First-principles data

In experiments on unstrained MnFeAl2 (alloy, Pm-3m), the saturation moment per atom is 0.4725 μB (5 K, vibrating sample magnetometry). With DFT-PBEsol, we obtain for MnFeAl2 (space group P4/mmm) (-1% uniaxial strain along [100]) a net spin moment of 0.62 μ_B/atom.
With PET-MAD-S 1.6 (machine-learned potential), we obtain for BaLiTeF (space group P4/nmm) (-2.4% biaxial strain in the (110) plane) an average volume per atom of 24.0 A^3/atom.
When BN (phase not stated) is measured, the formation enthalpy is -251 kJ/mol (298 K, fluorine bomb calorimetry). With MACE-MPA-0 (machine-learned potential), we obtain for BN (boron nitride) (space group Fm-3m) a formation energy of 0.48 eV per atom.
With PET-OMat-S (machine-learned potential), we obtain for NbSiBi (space group P4/nmm) a C44 of 96.31 GPa, a Poisson's ratio ν_H in the Hill approximation of 0.222, a speed of sound (longitudinal, polycrystalline) of 4.793 km/s, a shear sound speed (polycrystalline) of 2.864 km/s and a θ_D from elastic constants of 348.1 K.
Calculations on AuAgGa4 (space group Pmn21) (+1.6% biaxial strain in the (010) plane) with DFT-PBE yield an average DOS within approximately ±0.4 eV of the Fermi level of 0.333 states/eV per atom.
Calculations on a two-dimensional (2D) nanosheet of WSTe with DFT-HSE06 (remark: doubtful) yield an electron affinity (EA) of 2.91 eV.
Calculations on klockmannite CuSe (space group P63/mmc) with revPBE yield an average DOS within approximately ±0.4 eV of the Fermi level of 0.314 states/eV per atom.
With DFT-PBE, we obtain for GeSi2O6 (space group C2) (+1.6% biaxial strain in the (001) plane) a largest Ge–ligand distance in the first coordination shell of 1.755 Å and a perpendicular strain ε_⊥ along the (001) normal of -0.622 %.
Calculations on Ti3AlC2 (titanium aluminum carbide 312) (space group P63/mmc) (-3% biaxial strain in the (0001) plane, other dimensions held) with DFT (LDA) (remark: doubtful: the average over energy may be far from the value at the Fermi level itself, and can even change the other way) yield an average DOS within approximately ±0.4 eV of the Fermi level of 0.340 states/eV per atom.
With DFT-PBEsol, we obtain for Sr2ZrTiO6 (space group Fm-3m) an average volume per atom of 12.9 A^3/atom.
Calculations on L11 NiCu with vdW-DF-C09 yield a calculated band gap of 0.00 eV.
Calculations on ScSbSe2Te (space group R3m) with PBE+D3(BJ) (remark: doubtful) yield an average DOS within approximately ±0.2 eV of the Fermi level of 0.113 states/eV per atom.
With mBJ, we obtain for In3GaTe2Se2 (space group F222) (at 3 GPa) a calculated band gap of 0.00 eV.
Calculations on Ni4GeSn (space group P-6m2) with DFT-r2SCAN yield an average volume per atom of 12.6 A^3/atom.
Calculations on W3MoSe8 (space group P-6m2) (at 2 GPa) with GFN1-xTB (tight binding) yield an effective mass of electrons of 0.74 m_e.
With DFT (LDA), we obtain for WMo3Se7Te (space group P3m1) a calculated band gap of 0.53 eV.
With PET-OMat-S (machine-learned potential), we obtain for Zn2Cd3S4Te (space group I-4m2) a lowest optical-branch frequency at the BZ center (negative for an imaginary mode) of 31.17 cm-1.
Calculations on Pb2HfTiO6 (space group R3m) with DFT-PBEsol yield a calculated band gap of 2.57 eV.
With Buckingham (force field), we obtain for titania-II a lowest optical-branch frequency at the BZ center (negative for an imaginary mode) of 222.8 cm-1.
Calculations on NiAg2Hg (space group C2/m) with MACE-MPA-0 (machine-learned potential) yield an average volume per atom of 17.1 A^3/atom.
With PET-MAD-S 1.6 (machine-learned potential), we obtain for Zn6SSe5 (space group P3m1) a shear modulus (VRH average) of 29.56 GPa, a Hill Young's modulus E_H of 76.63 GPa, a C11 of 104.4 GPa, a C12 of 45.37 GPa, a C13 of 35.69 GPa and a C33 of 122.8 GPa.
With PBE+U, we obtain for Mn2BO3F (space group Pnma) a lattice constant a of 9.832 Å, a b lattice parameter of 3.336 Å and a cell parameter along the c axis of 9.773 Å.
Calculations on SrTiO3 (STO) (space group P4mm) (+1.6% biaxial strain in the (001) plane, other dimensions held) with DFT-PBEsol yield an average nearest-neighbor distance ⟨d_NN⟩ of 2.088 Å, a smallest first-neighbour distance of strontium of 2.729 Å and a largest Sr–ligand distance in the first coordination shell of 2.824 Å.
Calculations on MgMn3Ge2O8 (space group C2/m) with PBE+U yield a net spin moment of 0.00 μ_B/atom.